Calculated properties

Crystal & Symmetry & Case & Method & Remark & Result & expt. \\
\hline
ilmenite cobalt metatitanate & - & +1.5% biaxial strain in the (10-10) plane & MACE-MPA-0 (machine-learned potential) & - & average volume per atom 10.8 Å^3/atom & unstrained CoTiO3 (R-3): volume 10.31 Å³/atom (diffraction) \\
GaAlNP & P3m1, trigonal & - & PET-OMat-S (machine-learned potential) & without LO-TO splitting & maximum zone-center phonon frequency (no LO-TO splitting) 521 1/cm & - \\
Mg$_2$ScPO$_2$ & I4/mmm, tetragonal & - & GGA-PBEsol & - & unit cell dimension a 3.841 Å; unit-cell parameter c 10.91 Å; calculated density 3.229 g cm⁻³; average distance from each atom to its closest neighbor 2.149 Å & - \\
Ba$_2$Ag$_2$CTe & P-6m2, hexagonal & - & PET-OMat-S (machine-learned potential) & - & average volume per atom 28.3 Å^3/atom & - \\
2H-ScCuO$_2$ & - & - & GGA-PBE & - & unit cell dimension a 3.249 Å; unit-cell parameter c 11.46 Å; calculated density 4.452 g cm⁻³; average distance from each atom to its closest neighbor 1.917 Å & a = 3.218, c = 11.405 Å (250 K, diffraction) \\
Sn3Ge & P-4m2 & -1.6% biaxial strain in the (001) plane & PET-OMAD-S (machine-learned potential) & - & average volume per atom 31.2 Å^3/atom & - \\
Ta$_{10}$Ge$_3$Si$_3$ & Fmm2, orthorhombic & - & GGA-PBE & - & enthalpy of formation -0.43 eV per atom & - \\
antifluorite lithium sulphide & Fm-3m, cubic & +3.6% biaxial strain in the (110) plane & r²SCAN & - & average volume per atom 16.5 Å^3/atom & unstrained Li2S (Fm-3m): volume 15.62 Å³/atom (diffraction) \\
Cd$_7$HgS$_8$ & Cm, monoclinic & +1% biaxial strain in the (010) plane & GGA-PBEsol & - & maximum distance from Hg to its first-shell neighbors 2.557 Å; (010) out-of-plane strain -1.122 % & - \\
HgZnS$_2$ & P3m1, trigonal & - & r²SCAN & - & unit cell dimension a 3.970 Å; unit-cell parameter c 19.88 Å; calculated density 6.060 g cm⁻³; average distance from each atom to its closest neighbor 2.397 Å; minimum distance from Zn to its nearest neighbors 2.314 Å; maximum distance from Zn to its first-shell neighbors 2.401 Å & - \\
CoRuNi$_2$Ge$_4$ & Pm, monoclinic & -1.2% uniaxial strain along [010] & SevenNet-0 (machine-learned potential) & doubtful: it relaxed to a cell whose proportions differ from the given one's by over 8% & average volume per atom 13.9 Å^3/atom & - \\
Hg$_2$SSe & P3m1, trigonal & -3.6% biaxial strain in the (0001) plane, other dimensions held & PET-MAD-S 1.6 (machine-learned potential) & without LO-TO splitting & maximum zone-center phonon frequency (no LO-TO splitting) 275 1/cm & - \\